Simulation summary

Within DFT (PBEsol), La₃YAs₄ (space group Pm3̄m) is found to have a volume of 27 Å³/atom.
α-elemental tin (+0.5% equibiaxial strain in (001)) was studied in r2SCAN meta-GGA, where its volume equals 36 Å³/atom. In experiments on unstrained Sn (Fd-3m), the volume is 34.19 Å³/atom (diffraction).
zinc monoselenide (ZnSe) (space group Fm3̄m) was studied in PBE+D3, where its volume equals 19 Å³/atom. Experiment gives ZnSe (F-43m) a volume of 22.55 Å³/atom (diffraction).
ZrSiC2 (space group P3m1) (-1.2% uniaxial strain along [11-20]) was studied in DFT (PBEsol), where its volume equals 13 Å³/atom.